Simulation summary

Pb3O4 (Pbam), at 9 GPa
functional: HISS
calculated lowest direct bandgap: 1.945 eV
directionally averaged hole effective mass (harmonic mean): 0.302 m_0

hafnium sulfide (HfS2) (Pa-3, cubic)
functional: HSEsol
calculated lowest direct bandgap: 1.402 eV

sodium zinc phosphide (Na4ZnP2) (R-3m, rhombohedral), with the lattice vectors of Na4ZnAs2
functional: PBEsol
calculated lowest direct bandgap: 0.837 eV

Al3B3N3SbP2 (P31m)
functional: evGW0@PBEsol
calculated lowest direct bandgap: 1.406 eV
median of the optical transition energies: 6.493 eV

LaSF (P4/nmm)
functional: HSE06
calculated lowest direct bandgap: 2.320 eV
median of the optical transition energies: 7.447 eV
experiment: optical gap = 2.8 eV (at an unstated temperature)

strontium calcium oxide (Sr5CaO6) (C2/m, monoclinic)
functional: DD-RSH-CAM
calculated lowest direct bandgap: 6.390 eV

Ga4Al4Se7S (P3m1), +4.5% biaxial strain in the (0001) plane, other dimensions held
functional: HSE06+D3
calculated lowest direct bandgap: 1.096 eV
strain energy per atom: 34.97 meV/atom
avg. in-plane stress (+ = tension): 4.635 GPa

Au2ZnSiSe2Te2 (C2, monoclinic)
functional: PBE0
calculated lowest direct bandgap: 2.146 eV

ilmenite-type MgSnO3 (R-3)
functional: PBEsol
calculated lowest direct bandgap: 2.911 eV

C6H16ClN (P31c), at 1.5 GPa
functional: LDA
calculated lowest direct bandgap: 6.094 eV

ScBi3Al2O9 (C2/m), on the lattice of ScBi3Fe2O9
functional: HSE06
calculated lowest direct bandgap: 2.720 eV

GeSiO4 (P-421m, tetragonal), +1.6% isotropic strain within the (100) plane
functional: HSE06@PBE
calculated lowest direct bandgap: 4.652 eV

RbSbF4 (C2, monoclinic), with the lattice vectors of CsSbF4
functional: HSE06
calculated lowest direct bandgap: 5.799 eV

In5Ga3Te4Se4 (P3m1, trigonal)
functional: HSE06+D3
calculated lowest direct bandgap: 0.714 eV

C26H26Br2N2S3 (P-1, triclinic)
functional: PBEsol+D3(BJ)
calculated lowest direct bandgap: 0.988 eV

beryllium mercury zinc selenide (BeHg2Zn2Se5) (R3m, rhombohedral)
functional: HSE06
calculated lowest direct bandgap: 0.866 eV

InAs2Al2P5 (C2221)
functional: vdW-DF-C09
calculated lowest direct bandgap: 0.464 eV

NaHgPS4 (I-4, tetragonal)
functional: r²SCANh
calculated lowest direct bandgap: 3.492 eV

magnesium bismuth oxide (MgBi2O4) (C2/m, monoclinic), pressurized to 1.5 GPa
functional: HSE06
calculated lowest direct bandgap: 3.301 eV

Ag4Cd2SiGeS8 (Pm, monoclinic), (001)-plane biaxial strain: +2%, cell clamped out of plane
functional: HSE06
calculated lowest direct bandgap: 1.953 eV
strain energy per atom: 6.840 meV/atom
avg. in-plane stress (+ = tension): 2.372 GPa

tin magnesium oxide (Sn3MgO4) (Amm2, orthorhombic)
functional: HSE06
calculated lowest direct bandgap: 2.934 eV

BiIn5S2Te7 (Cm, monoclinic), with the lattice vectors of BiSb5S2Te7
functional: HISS
calculated lowest direct bandgap: 0.996 eV

ZnO (F-43m)
functional: PBEsol
calculated lowest direct bandgap: 0.590 eV
experiment: band gap = 3.27 eV (zinc blende)

scandium oxide (Sc2O3) (Pbca, orthorhombic), +1.2% isotropic strain within the (100) plane
functional: r²SCAN
calculated lowest direct bandgap: 4.483 eV
experiment: unstrained Sc2O3 (cubic, Ia-3): band gap = 6.0 eV

bismuth bromide (BiBr3) (R-3, rhombohedral)
functional: HSE12
calculated lowest direct bandgap: 3.915 eV

cesium aluminum fluoride (Cs3AlF6) (I4/mmm, tetragonal)
functional: GW (G0W0 from HSE06)
calculated lowest direct bandgap: 9.729 eV

indium gallium aluminum arsenide (InGa5Al2As8) (C2, monoclinic), pressurized to 1.5 GPa
functional: DSH
calculated lowest direct bandgap: 1.782 eV

CdHgSe2 (R3m)
functional: HSE06
calculated lowest direct bandgap: 0.513 eV

magnesium lanthanum scandium oxide (MgLaScO4) (Aem2, orthorhombic), with the lattice vectors of MgLaLuO4
functional: r²SCAN
calculated lowest direct bandgap: 3.873 eV

SrGaSiH (P3m1, trigonal)
functional: PBEsol
calculated lowest direct bandgap: 1.055 eV

C6H22Cl4N2Sn (P-1, triclinic)
functional: r²SCAN+D3(BJ)
calculated lowest direct bandgap: 4.961 eV

Al6PAs2Sb3 (P1, triclinic), with the lattice vectors of Ga6PAs2Sb3
functional: B3LYP
calculated lowest direct bandgap: 1.871 eV